Relaxed structures from a DFT study of Cd on Ba's site in BaTiO3 (R3m)

They can include metastable forms and reference structures, such as a clean host or a free molecule. Learned potentials proposed many of the starting structures, and made any amorphous part.

A periodic cell (Ba11CdO36Ti12, charge +3, net moment 1 μB), relaxed in HSE06 with forces of up to 0.15 eV/Å left:
60
Lattice="-5.6797 6.5584 -4.6628 2.8399 8.198 4.6628 5.6797 6.5584 -4.6628" pbc="T T T"
O 1.392 12.243 -6.954
O 2.876 9.741 -6.905
O -1.416 12.266 -6.898
O 0.016 14.68 -6.905
Ti 0.003 13.044 -6.063
O 2.267 19.656 -5.396
Ba 2.834 11.414 -4.732
Ba 0.004 16.352 -4.717
O -1.391 8.989 -4.611
O 1.396 9.007 -4.587
O 4.334 9.022 -4.562
O 0.008 11.395 -4.6
O 1.503 13.923 -4.59
O 4.259 13.921 -4.592
O 2.866 16.33 -4.622
O 1.504 18.944 -4.609
O 2.859 6.544 -4.533
O -1.477 13.954 -4.456
Ti 0.005 9.814 -3.674
Ti 5.665 9.896 -3.608
Ti 2.819 14.601 -3.582
Ti 2.662 5.107 -3.458
Ba -0.023 3.346 -2.358
Ba -2.878 8.102 -2.431
Ba 2.869 8.223 -2.368
Ba 0.035 13.117 -2.379
Ba 5.63 13.131 -2.359
O 1.422 5.759 -2.255
O -1.413 10.668 -2.303
O 1.499 10.697 -2.255
O 4.262 10.693 -2.255
O 2.854 13.126 -2.297
O 1.366 15.569 -2.29
O 4.337 15.572 -2.251
O 0.022 17.953 -2.281
Ba 2.892 17.987 -2.317
O -1.367 5.775 -2.243
O 0.013 8.152 -2.209
O -4.143 10.78 -2.218
O -1.478 15.523 -2.168
Ti -0.102 6.613 -1.251
Ti 2.827 11.476 -1.311
Ti 0.023 16.409 -1.315
Ti 5.683 16.365 -1.293
Ti -2.686 11.127 -1.14
Cd 0.036 0.593 -0.214
Ba 2.835 4.908 -0.028
Ba 0.067 9.802 0.004
O 2.873 9.878 0.036
O -1.326 12.158 0.018
Ba 2.803 14.765 -0.044
O 1.387 2.466 0.091
O 0.015 4.88 0.092
O 1.431 12.328 0.061
O 4.389 12.347 0.097
O -0.036 14.664 0.061
O 1.502 7.396 0.213
Ti 2.863 8.367 1.003
Ti -0.044 13.101 0.971
O 1.484 8.985 2.485

A periodic cell (Ba11CdO36Ti12, charge +2), relaxed in DD-RSH-CAM:
60
Lattice="-5.6797 6.5584 -4.6628 2.8399 8.198 4.6628 5.6797 6.5584 -4.6628" pbc="T T T"
O -2.827 9.747 -6.919
O 2.887 9.768 -6.875
O -1.398 12.283 -6.891
O 1.404 12.261 -6.935
O 0.012 14.681 -6.883
O 1.508 17.233 -6.892
Ti 0.014 13.049 -6.055
Ba 2.856 11.429 -4.719
O 2.874 6.533 -4.553
O -4.311 8.972 -4.576
O -1.392 9.01 -4.582
O 1.387 9.026 -4.57
O 4.343 8.981 -4.558
O 0.007 11.406 -4.595
O 1.513 13.929 -4.573
O 4.265 13.927 -4.581
O 2.859 16.331 -4.599
O 1.528 18.883 -4.629
Ti 0.01 9.834 -3.664
Ti 5.684 9.845 -3.608
Ti 2.842 14.622 -3.594
Ti 2.71 5.08 -3.513
Ba -0.006 3.355 -2.361
Ba -2.862 8.113 -2.419
Ba 2.871 8.219 -2.376
Ba 0.016 13.122 -2.371
O 1.457 5.769 -2.267
O -1.459 10.748 -2.274
O 1.482 10.711 -2.26
O 4.237 10.693 -2.252
O 2.85 13.124 -2.285
Ba 5.667 13.104 -2.323
O 1.349 15.574 -2.259
Ba 2.866 18.01 -2.343
O -1.321 5.788 -2.216
O 0.021 8.164 -2.199
O -1.486 15.535 -2.19
O 4.341 15.587 -2.243
Ti -0.055 6.612 -1.253
Ti 2.813 11.494 -1.31
Ti 0.004 16.392 -1.298
Ti 5.695 16.381 -1.304
Ti -2.784 11.189 -1.123
O 7.933 13.081 -0.949
Cd 0.007 0.463 -0.275
Ba 2.845 4.906 -0.03
Ba 0.041 9.819 -0.014
Ba 5.684 9.814 -0.044
O 2.866 9.877 0.025
Ba 2.805 14.77 -0.038
O 0.038 4.84 0.098
O -1.283 12.138 0.102
O 1.439 12.329 0.062
O 4.358 12.363 0.11
O -0.043 14.663 0.059
O 1.501 7.398 0.203
O 4.187 7.41 0.211
Ti 2.849 8.381 0.991
Ti -0.058 13.082 0.979
O 1.467 9.037 2.444

A periodic cell (Ba11CdO36Ti12), relaxed in DD-RSH-CAM:
60
Lattice="-5.6797 6.5584 -4.6628 2.8399 8.198 4.6628 5.6797 6.5584 -4.6628" pbc="T T T"
O -2.808 9.792 -6.908
O 2.886 9.763 -6.898
Ba -0.043 9.86 -6.949
O -1.346 12.324 -6.887
O 1.481 12.292 -6.949
O 0.048 14.783 -6.933
Ti 2.729 8.256 -5.854
Ti -3.017 8.249 -5.793
Ti -0.116 13.039 -5.784
O -2.792 6.546 -4.577
O 2.971 6.476 -4.592
Ba -0.036 6.583 -4.63
O 4.373 8.934 -4.594
O -4.185 9.035 -4.618
O 1.513 8.973 -4.647
O -1.341 9.061 -4.562
O 0.044 11.543 -4.65
Ba 2.795 11.464 -4.61
O -1.371 13.933 -4.609
O 1.515 13.976 -4.566
O 2.896 16.375 -4.559
O 1.535 18.874 -4.613
Ti 2.721 4.945 -3.489
Ti -3.016 5.057 -3.513
Ti 2.716 14.838 -3.486
Ti 5.563 9.656 -3.424
Ti -0.125 9.775 -3.395
O 1.502 5.72 -2.357
O 4.362 10.591 -2.361
Ba -0.061 3.28 -2.298
O -1.362 5.772 -2.271
Ba -2.889 8.202 -2.268
Ba 2.804 8.175 -2.316
O 0.041 8.26 -2.323
O -1.339 10.66 -2.296
O 1.505 10.678 -2.255
Ba -0.045 13.144 -2.3
Ba 5.629 13.082 -2.332
O 1.504 15.538 -2.302
O -4.149 10.695 -2.212
O -2.793 13.11 -2.188
O 2.896 13.058 -2.249
O -1.362 15.595 -2.205
O 4.344 15.56 -2.244
Ti 2.709 11.555 -1.173
Ti -0.143 6.48 -1.085
Ti -2.935 11.539 -1.149
Cd 8.068 14.592 -0.351
O 0.036 4.968 -0.034
O -1.332 7.355 0.002
Ba 5.648 9.847 0.033
Ba -0.031 9.855 0.043
O 1.509 12.27 0.002
Ba 2.797 4.913 0.052
O 1.51 7.399 0.08
O 2.88 9.784 0.096
O -1.333 12.331 0.098
O 4.356 12.294 0.076
Ti 2.761 8.241 1.103
O 1.517 8.952 2.399

A periodic cell (Ba11CdO36Ti12, charge +1, net moment 1 μB), relaxed in DD-RSH-CAM with forces of up to 0.16 eV/Å left:
60
Lattice="-5.6797 6.5584 -4.6628 2.8399 8.198 4.6628 5.6797 6.5584 -4.6628" pbc="T T T"
O 1.501 12.301 -6.954
O 0.014 14.746 -6.954
O 2.861 9.742 -6.893
O -2.801 9.83 -6.909
Ba -0.029 9.873 -6.941
O -1.361 12.307 -6.926
O 1.533 17.243 -6.864
Ti -3.026 8.256 -5.756
Ti 2.74 8.265 -5.847
Ti 0.044 13.191 -5.616
O 1.514 8.948 -4.656
O -0.009 11.579 -4.729
O -2.795 6.56 -4.586
Ba -0.05 6.575 -4.616
O 4.354 8.943 -4.614
O -4.187 9.04 -4.611
O -1.346 9.054 -4.57
Ba 2.804 11.452 -4.603
O 1.449 13.947 -4.612
O -1.35 13.958 -4.597
O 1.514 18.822 -4.609
O 3.05 6.452 -4.537
O 2.904 16.336 -4.546
Ti -3.03 5.073 -3.505
Ti -0.128 9.747 -3.368
Ti 5.541 9.664 -3.434
Ti 2.782 14.871 -3.419
O 1.482 5.712 -2.357
O 4.351 10.575 -2.365
Ba -0.072 3.277 -2.302
O -1.365 5.752 -2.269
Ba -2.876 8.216 -2.264
O 0.028 8.247 -2.318
Ba 2.789 8.175 -2.304
O -1.329 10.654 -2.309
O 1.487 10.669 -2.286
O 2.878 13.048 -2.271
Ba 5.631 13.068 -2.329
O 1.513 15.522 -2.323
O -2.805 13.113 -2.171
Ba -0.058 13.149 -2.248
O 4.312 15.523 -2.249
O -1.371 15.614 -2.184
Ti 2.695 11.551 -1.188
Ti -0.149 6.452 -1.081
Ti -2.951 11.551 -1.124
Cd 8.119 14.63 -0.403
O 0.027 4.942 -0.017
O -1.34 7.327 0.001
Ba -0.035 9.852 0.038
O 1.497 12.259 -0.016
Ba 2.789 4.917 0.1
O 1.518 7.39 0.082
O 2.865 9.781 0.087
Ba 5.65 9.875 0.052
O -1.35 12.33 0.105
O 4.325 12.293 0.053
Ti 2.746 8.256 1.105
Ti 5.516 13.095 1.178
O 1.489 8.96 2.383

A periodic cell (Ba11CdO36Ti12, charge +4), relaxed in DD-RSH-CAM with forces of up to 0.11 eV/Å left:
60
Lattice="-5.6797 6.5584 -4.6628 2.8399 8.198 4.6628 5.6797 6.5584 -4.6628" pbc="T T T"
O 1.416 12.226 -6.958
O -2.801 9.738 -6.919
O -1.4 12.231 -6.916
O -0.004 14.627 -6.897
O 1.432 17.215 -6.937
Ti 0.044 12.998 -6.093
O 1.792 18.959 -4.803
Ba 2.847 11.41 -4.714
Ba -2.824 11.456 -4.725
O 2.831 16.274 -4.657
O -2.849 6.493 -4.583
O -1.367 8.998 -4.601
O 1.401 9.012 -4.602
O 4.322 9.04 -4.59
O 0.003 11.401 -4.612
O 1.475 13.888 -4.573
O 4.241 13.892 -4.612
O 2.898 6.55 -4.545
Ti 0 9.837 -3.687
Ti 5.684 9.902 -3.634
Ti 2.775 14.551 -3.559
Ti -2.654 5.057 -3.495
Ti 2.7 5.123 -3.45
Ba 0.029 3.368 -2.364
Ba -2.869 8.083 -2.442
Ba 2.884 8.224 -2.379
O -1.417 5.734 -2.313
O 1.444 5.766 -2.278
O -1.462 10.673 -2.307
O 1.471 10.696 -2.256
Ba -0.014 13.117 -2.349
O 2.846 13.114 -2.289
Ba 5.635 13.131 -2.279
O 1.37 15.545 -2.304
O 4.35 15.574 -2.252
O 5.687 17.936 -2.291
Ba 2.835 17.968 -2.323
O -0.002 8.14 -2.193
O 4.217 10.691 -2.249
Ti 2.812 11.445 -1.33
Ti 0.014 16.385 -1.32
Ti 5.652 16.394 -1.289
Ti -2.845 10.989 -1.212
Ti 0.001 6.724 -1.12
O -2.713 13.112 -0.5
Cd -0.013 0.655 -0.214
O -1.627 12.319 -0.053
Ba 5.608 9.752 -0.019
Ba 0.011 9.858 0.005
O 2.82 9.893 0.043
Ba 2.853 14.784 -0.041
O 1.374 2.468 0.084
O 0.017 4.877 0.088
O 1.36 7.422 0.11
O 1.332 12.318 0.06
O 4.45 12.341 0.107
O 4.053 7.389 0.296
Ti 2.782 8.414 1.03
O 1.48 8.936 2.478
O 4.203 9.02 2.469

A periodic cell (Ba11CdO36Ti12, charge +3, net moment 1 μB), relaxed in DD-RSH-CAM:
60
Lattice="-5.6797 6.5584 -4.6628 2.8399 8.198 4.6628 5.6797 6.5584 -4.6628" pbc="T T T"
O 1.382 12.233 -6.962
O 2.871 9.735 -6.9
O -2.819 9.755 -6.929
O -1.417 12.271 -6.896
O 0.011 14.667 -6.904
Ti 0.009 13.037 -6.076
O 2.245 19.63 -5.395
Ba 2.831 11.416 -4.74
Ba 0.009 16.357 -4.717
O -1.392 8.989 -4.606
O 1.384 9.013 -4.585
O 4.337 9.029 -4.555
O 0.001 11.389 -4.599
O 1.512 13.92 -4.588
O 4.261 13.917 -4.597
O 2.877 16.319 -4.618
O 1.509 18.941 -4.592
O 2.864 6.548 -4.529
O -1.483 13.973 -4.444
Ti -0.007 9.812 -3.674
Ti 5.663 9.892 -3.615
Ti 2.829 14.591 -3.589
Ti 2.661 5.115 -3.453
Ba -0.019 3.351 -2.366
Ba -2.886 8.095 -2.438
Ba 2.866 8.224 -2.369
Ba 0.037 13.117 -2.39
Ba 5.626 13.133 -2.368
O 1.423 5.766 -2.25
O -1.408 10.659 -2.298
O 1.508 10.701 -2.259
O 4.264 10.697 -2.256
O 2.858 13.12 -2.299
O 1.358 15.573 -2.289
Ba 2.885 17.979 -2.312
O -1.358 5.779 -2.237
O 0.013 8.149 -2.212
O -4.127 10.783 -2.203
O -1.475 15.539 -2.172
O 4.346 15.571 -2.247
Ti -0.103 6.613 -1.256
Ti 2.828 11.469 -1.316
Ti 0.024 16.41 -1.317
Ti 5.679 16.365 -1.287
Ti -2.672 11.116 -1.136
Cd 0.033 0.606 -0.242
Ba 2.838 4.917 -0.028
Ba 0.071 9.799 0
O 2.875 9.892 0.03
O -1.321 12.145 0.02
Ba 2.797 14.759 -0.047
O 1.38 2.467 0.1
O 0.022 4.875 0.096
O 1.42 12.328 0.055
O 4.398 12.362 0.104
O -0.055 14.651 0.057
O 1.512 7.419 0.224
Ti 2.866 8.388 1.001
Ti -0.054 13.088 0.957
O 1.485 8.995 2.493

A periodic cell (Ba11CdO36Ti12, charge +1, net moment 1 μB), relaxed in DD-RSH-CAM with forces of up to 0.14 eV/Å left:
60
Lattice="-5.6797 6.5584 -4.6628 2.8399 8.198 4.6628 5.6797 6.5584 -4.6628" pbc="T T T"
O -2.809 9.755 -6.891
Ba -0.041 9.847 -6.929
O 2.9 9.758 -6.895
O 1.471 12.226 -6.93
O -1.384 12.311 -6.934
O 0.044 14.72 -6.935
O 1.436 17.195 -6.907
Ti 2.735 8.262 -5.853
Ti -2.901 8.327 -5.752
Ti -0.052 13.026 -5.619
O 1.537 8.948 -4.67
O 1.405 13.918 -4.664
O 2.933 6.49 -4.597
Ba -0.025 6.59 -4.613
O 4.443 8.892 -4.556
O -4.199 8.976 -4.616
O -1.398 8.97 -4.62
O 0.004 11.461 -4.633
Ba 2.809 11.477 -4.613
O -1.347 13.873 -4.614
O 2.856 16.304 -4.564
O 1.429 18.779 -4.605
O -2.854 6.474 -4.548
Ti -3.067 5.007 -3.502
Ti 5.616 9.993 -3.494
Ti 2.742 14.851 -3.472
Ti 2.922 5.126 -3.424
Ti -0.057 9.868 -3.322
O 4.322 10.605 -2.37
Ba -0.002 3.357 -2.349
O 1.532 5.715 -2.348
Ba -2.876 8.214 -2.304
O 0.03 8.175 -2.275
Ba 2.839 8.253 -2.294
O -1.356 10.603 -2.327
O 1.387 10.6 -2.348
O 2.845 13.047 -2.301
Ba 5.649 13.166 -2.277
O 1.488 15.502 -2.335
O 4.31 15.557 -2.275
O -1.329 5.772 -2.234
O -2.84 13.049 -2.18
Ba -0.046 13.154 -2.224
O -1.393 15.559 -2.183
Ti -0.134 6.616 -1.164
Ti -2.984 11.612 -1.091
Ti 2.819 11.645 -1.098
O -1.342 7.338 -0.002
Ba -0.022 9.874 0.047
O 1.469 12.245 -0.018
O 4.22 12.257 -0.028
O 0.039 4.885 0.05
Ba 2.809 4.937 0.066
O 1.505 7.387 0.105
O 2.871 9.755 0.08
Ba 5.619 9.901 0.101
O -1.41 12.247 0.095
Ti 2.74 8.269 1.137
O 1.508 8.97 2.383
Cd 2.832 8.663 4.243
